HSE03 gives Pd2In3 (space group P-3m1) (-2.4% biaxial strain in the (0001) plane) an average DOS within approximately ±0.2 eV of the Fermi level of 0.249 states/eV per atom.
PET-OMAD-S (machine-learned potential) gives Ta2Nb4C3 (space group P-3m1, #164) (remark: without LO-TO splitting) a highest optical phonon frequency at Γ of 643 cm-1.
EAM (force field) predicts that Zr5Ni3 (space group P4/mmm) has a C44 of 71.57 GPa, a Voigt-Reuss-Hill Poisson ratio ν_VRH of 0.327, a polycrystalline longitudinal sound velocity of 4.893 km/s, a transverse wave speed cT in a polycrystalline solid of 2.479 km/s and a Debye temperature derived from elastic moduli of 318.9 K.
r2SCAN gives HfZr5Rh4Cu2 (space group I4mm) (+1.5% biaxial strain in the (110) plane) (remark: without LO-TO splitting) a highest optical phonon frequency at Γ of 207 cm-1.
PBEsol gives reidite (zirconium silicate) a calculated band gap Eg of 4.3 eV. In the lab, ZrSiO4 (amorphous) shows a band gap of 6.0 eV.
PBEsol+DMFT predicts that Mo2IrZn (space group P4/mmm, #123) (with the lattice vectors of Fe2IrZn) has a maximum dynamically screened moment of a d shell in the paramagnetic state of 0.077 Bohr magnetons, a maximum instantaneous local moment of a d shell of 1.732 Bohr magnetons and a m*/m_band of 1.083.
PBEsol gives YCuTl5 (space group P4/mmm, #123) a volume of 24 Å^3/atom.
r2SCAN+rVV10 gives MnAl5 (space group Amm2, #38) a volume of 14 Å^3/atom.
PBEsol predicts that Na2TaBiO6 (space group R3, #146) (at 2 GPa) has a lowest Γ-point phonon frequency excluding acoustic modes (imaginary reported as negative) of 42.79 cm-1, a mean high-frequency relative permittivity of 5.805, a long-wavelength index of refraction (isotropic average) of 2.409 and a linear birefringence (e-ray index minus o-ray index) of 0.040.
PET-MAD-S 1.6 (machine-learned potential) gives HgPbF6 (space group R-3, #148) (remark: without LO-TO splitting) a highest optical phonon frequency at Γ of 520 cm-1.
r2SCAN+SOC gives GaSc2AlN4 (space group Pmmm, #47) an E_f of -1.4 eV per atom.
PBEsol gives Fr2CuAgO4 (space group Amm2, #38) (+3% axial strain in the [100] direction) (remark: without LO-TO splitting) a highest optical phonon frequency at Γ of 604 cm-1.
PET-OMat-S (machine-learned potential) gives Ni3AgN (space group Pm-3m, #221) (biaxially strained by -1.5% in the (001) plane) a volume of 11 Å^3/atom.
PBEsol predicts that VRu3 (space group Pm-3m) has an average DOS within approximately ±0.2 eV of the Fermi level of 1.143 states/eV per atom, a mean Fermi speed of 4.360 10⁵ m/s, a G_Hill of 158.5 GPa, a VRH Young's modulus of 405.4 GPa, a C11 of 454.2 GPa and a C12 of 231.6 GPa.
r2SCAN gives HfPt2Ag (space group I4/mmm, #139) an average DOS within approximately ±0.2 eV of the Fermi level of 0.321 states/eV per atom, a mean Fermi speed of 6.438 10⁵ m/s, a free-carrier plasma energy averaged over all directions of 4.936 eV, an ωp (basal plane) of 4.229 eV, a Drude ħω_p (c-axis component) of 6.109 eV and a bulk resistivity × MFP, directional mean of 14.89 10⁻¹⁶ Ω m².
MACE-MPA-0 (machine-learned potential) gives SnGe3Si6 (space group R3m, #160) a volume of 23 Å^3/atom.
HSE06 predicts that V2CN (space group Amm2, #38) (with the lattice vectors of Ta2CN) has an average DOS within approximately ±0.4 eV of the Fermi level of 0.351 states/eV per atom.
PBEsol gives HfAlC2 (space group P4/mmm, #123) a B0 of 207 GPa.
HSE06 predicts that magnesium boron nitride (Mg3BN3) (space group P63/m, #176) has a calculated band gap Eg of 3.2 eV.
WC predicts that Mg2La2CuAgP4 (space group Cm) has a calculated smallest valence-to-conduction band gap at the same k-point of 0.546 eV.
r2SCAN-L gives InGa3P2Sb2 (space group Pm, #6) (-4.5% axial strain in the [100] direction) an average DOS within approximately ±0.2 eV of the Fermi level of 0.043 states/eV per atom.
PBEsol gives gallium antimonide (GaSb) (at 2 GPa) a G_Hill of 32.68 GPa, a VRH Young's modulus of 83.27 GPa, a C11 of 91.34 GPa, a C12 of 46.36 GPa and a C44 of 41.99 GPa. Experimentally, GaSb (F-43m) at ambient pressure has a shear modulus of 34.2 GPa (isotropic average of measured elastic constants), a C11 of 88.4 GPa (at 298 K, from ultrasonic wave velocities) and a C44 of 43.22 GPa (single crystal, 300 K). Experimentally, GaSb (cubic, F-43m) at ambient pressure has a C12 of 40.3 GPa. Experimentally, GaSb (sphalerite, F-43m) at ambient pressure has a Young's modulus of 76 GPa.
HSEsol gives BiN2F5 (space group Immm, #71) (applied [010]–[100] shear of +2.4%) a calculated band gap Eg of 4.4 eV.
HSE06 gives Cu2Hg2Sc2TeS5 (space group P1) a calculated smallest valence-to-conduction band gap at the same k-point of 1.567 eV.
HSE06 predicts that TiGe3C4 (space group P3m1, #156) (with the lattice vectors of TiSi3C4) has a calculated band gap Eg of 1.3 eV.
rev-vdW-DF2 gives Li2AgSn (space group Fm-3m, #225) an E_f of -0.3 eV per atom.
PBEsol predicts that MgFeNi2C (space group P4/mmm, #123) (-0.5% axial strain in the [100] direction) has a lattice constant c of 3.706 Å, a calculated density of 6.587 g cm⁻³, an average nearest-neighbor distance ⟨dNN⟩ of 2.025 Å, a shortest Mg nearest-neighbour distance of 2.641 Å, a distance from magnesium to the furthest atom in its first coordination sphere of 2.670 Å and an avg. transverse strain εT of 0.100 %.
optB88-vdW gives MgMn2O8 (space group P-3m1, #164) a lowest Γ-point phonon frequency excluding acoustic modes (imaginary reported as negative) of -51.79 cm-1.
r2SCAN predicts that MgCdAs4 (space group P2221, #17) ((2+2) SL) has a calculated band gap Eg of 1.1 eV.
vdW-DF-cx gives ZrMo3CN (space group Imm2) a calculated band gap Eg of 0.0 eV.
HSE06 gives BaMgBiBr (space group R-3m, #166) a me* of 0.20 m_e.
r2SCAN gives PbGe7 (space group P3m1, #156) an E_f of 0.1 eV per atom.